CuGaTe2 (I-42d): calculated and measured properties

Lattice thermal conductivity at 300 K: calculated: Boltzmann equation in PET-MAD, on a structure that the potential relaxed and DFT didn't, by the Boltzmann equation in a learned potential 12.16 W/(m K) | lab: 0.064 W/(cm K), or 6.4 W/(m K) (thermal conductivity, chalcopyrite); 8 W/(m K) (thermal conductivity, polycrystal, 295 K, laser flash with Dulong-Petit heat capacity)